Simulation summary

DFT (LDA) gives monoclinic lanthanum yttrium scandium oxide LaYSc$_2$O$_6$ [Cm, monoclinic] (biaxially strained by +2% in the (001) plane) a V/N of 12.9 Å³ per atom. rev-vdW-DF2 predicts that h-BN [P63/mmc] (+2% uniaxial strain along [1-100], other dimensions held) (remark: without LO-TO splitting) has a highest-frequency Γ mode without LO–TO splitting of 1305 cm^-1. Experimentally, unstrained BN (hexagonal, AA' stacking, P63/mmc) has a highest zone-centre phonon of 1366 cm⁻¹ (Raman spectroscopy). GLLB-SC gives trigonal KAlSiO$_4$ [P31c, trigonal] (biaxially strained by -1% in the (0001) plane) an average electron effective mass of 0.54 m_0. DFT (r2SCAN) predicts that tetragonal lanthanum manganese fluoride LaMn$_2$F$_8$ [I$\bar{4}$2m, tetragonal] has a maximum local spin moment of 4.220 μ_B.